First-principles data

Q: What does r²SCAN+U give for the cadmium nickel oxide Cd4NiO5 (R-3m)?
A: The largest atomic moment is 1.70 μB, the magnetisation is 0.00 T and the lead of parallel spins over the best other order is -2.2 meV per magnetic atom.

Q: What does DFT-r2SCAN give for CoPd5Pb4Se2S2 (P-1)?
A: The largest atomic moment is 1.68 μB, the magnetisation is 0.00 T, the size of the spin polarisation at Fermi level is 0.00 % and the lead of parallel spins over the best other order is -8 meV per magnetic atom.

Task: estimate the DFT-r2SCAN result for the Zr-Mn-Sn compound Zr2Mn5Sn3 (Cm) (remark: the magnetic order is undecided).
Answer: largest atomic moment 3.74 μB, magnetisation 0.00 T, size of the spin polarisation at Fermi level 0.00 % and lead of parallel spins over the best other order -64 meV per magnetic atom

Task: estimate the DFT-r2SCAN result for SrCoSb2S5 (P-1).
Answer: largest atomic moment 2.28 μB, magnetisation 0.00 T and lead of parallel spins over the best other order -56.2 meV per magnetic atom

Task: estimate the DFT-r2SCAN result for the Ti-Ir-Cu compound Ti6IrCu (F4132) (remark: the magnetic order is undecided).
Answer: largest atomic moment 0.38 μB, magnetisation 0.00 T, size of the spin polarisation at Fermi level 2 % and lead of parallel spins over the best other order -3 meV per magnetic atom

Q: What does DFT-r2SCAN give for NbCrGe (P-62m)?
A: The largest atomic moment is 2.68 μB, the magnetisation is 0.59 T, the size of the spin polarisation at Fermi level is 69 % and the lead of parallel spins over the best other order is 32 meV per magnetic atom.

Task: estimate the DFT-r2SCAN result for the Hf-V-Zn compound HfVZn2 (R3m).
Answer: largest atomic moment 1.95 μB, magnetisation 0.00 T and size of the spin polarisation at Fermi level 0.00 %

Task: estimate the DFT-r2SCAN result for WMn (Pm-3m).
Answer: largest atomic moment 2.24 μB, magnetisation 0.56 T, size of the spin polarisation at Fermi level 63 % and lead of parallel spins over the best other order 38 meV per magnetic atom

Q: What does r²SCAN+U give for La2NiO5 (Cm) (remark: the magnetic order is undecided)?
A: The largest atomic moment is 1.42 μB, the magnetisation is 0.12 T, the size of the spin polarisation at Fermi level is 49 % and the lead of parallel spins over the best other order is 2 meV per magnetic atom.

Q: What does DFT-r2SCAN give for the iron silicide FeSi3 (Cmce) (remark: the magnetic order is undecided)?
A: The largest atomic moment is 1.21 μB, the magnetisation is 0.00 T, the size of the spin polarisation at Fermi level is 0.00 % and the lead of parallel spins over the best other order is -3 meV per magnetic atom.

Q: What does DFT-r2SCAN give for the manganese hafnium sulfide MnHf2S4 (Fd-3m)?
A: The largest atomic moment is 3.97 μB, the magnetisation is 0.34 T, the size of the spin polarisation at Fermi level is 4 % and the lead of parallel spins over the best other order is 8 meV per magnetic atom.

Q: What does r²SCAN+U give for potassium cobalt formate (C2/c) (remark: the magnetic order is undecided)?
A: The largest atomic moment is 2.65 μB, the magnetisation is 0.21 T and the lead of parallel spins over the best other order is 0.0 meV per magnetic atom.

Task: estimate the r²SCAN+U result for the strontium manganese oxide Sr3MnO5 (C2/c) (remark: the magnetic order is undecided).
Answer: largest atomic moment 2.70 μB, magnetisation 0.09 T and lead of parallel spins over the best other order -4 meV per magnetic atom

Task: estimate the DFT-r2SCAN result for Mn3CuPo4 (I-42m).
Answer: largest atomic moment 4.45 μB, magnetisation 0.62 T, size of the spin polarisation at Fermi level 100 % and lead of parallel spins over the best other order 31 meV per magnetic atom

Q: What does DFT-r2SCAN give for Cu3MoO6 (P-1)?
A: The largest atomic moment is 0.63 μB, the magnetisation is 0.00 T and the lead of parallel spins over the best other order is -19.5 meV per magnetic atom.

Task: estimate the r²SCAN+D4 result for TiIBr (P3m1) (remark: the magnetic order is undecided).
Answer: largest atomic moment 1.55 μB and magnetisation 0.00 T

Q: What does DFT-r2SCAN give for the Fe-Pt-Al compound FePtAl2 (Fm-3m)?
A: The largest atomic moment is 1.76 μB, the magnetisation is 0.00 T, the size of the spin polarisation at Fermi level is 0.00 % and the lead of parallel spins over the best other order is -153 meV per magnetic atom.

Q: What does r²SCAN+U give for ferric fluoride (Cmcm)?
A: The largest atomic moment is 3.88 μB, the magnetisation is 0.00 T and the lead of parallel spins over the best other order is -84 meV per magnetic atom.
When FeF3 (Fd-3m) is measured, the ordered moment is 3.32 μB (for Fe, by neutron scattering). When FeF3 (R-3c) is measured, the saturation magnetisation is 0.004 T (300 K).

Task: estimate the r²SCAN+U result for the copper zinc vanadium oxide CuZnV2O6 (P1).
Answer: largest atomic moment 0.79 μB and magnetisation 0.12 T

Task: estimate the DFT-r2SCAN result for BaFeSn (P63/mmc).
Answer: largest atomic moment 3.18 μB, magnetisation 0.00 T, size of the spin polarisation at Fermi level 0.00 % and lead of parallel spins over the best other order -75 meV per magnetic atom

Q: What does DFT-r2SCAN give for CoNi2Cu2 (R-3m) (remark: the magnetic order is undecided)?
A: The largest atomic moment is 2.01 μB, the magnetisation is 0.70 T, the size of the spin polarisation at Fermi level is 62 % and the lead of parallel spins over the best other order is 0.0 meV per magnetic atom.

Q: What does DFT-r2SCAN give for Cu2PdGeO5 (Cmc21) (remark: the magnetic order is undecided)?
A: The largest atomic moment is 0.64 μB, the magnetisation is 0.06 T, the size of the spin polarisation at Fermi level is 42 % and the lead of parallel spins over the best other order is -16 meV per magnetic atom.

Q: What does DFT-r2SCAN give for the tungsten iron silicide W2Fe8Si5 (P42/mnm)?
A: The largest atomic moment is 2.54 μB, the magnetisation is 1.20 T, the size of the spin polarisation at Fermi level is 23 % and the lead of parallel spins over the best other order is 41.5 meV per magnetic atom.

Task: estimate the DFT-r2SCAN result for BaSnRuO5 (Pmma).
Answer: largest atomic moment 0.90 μB, magnetisation 0.00 T and lead of parallel spins over the best other order -156 meV per magnetic atom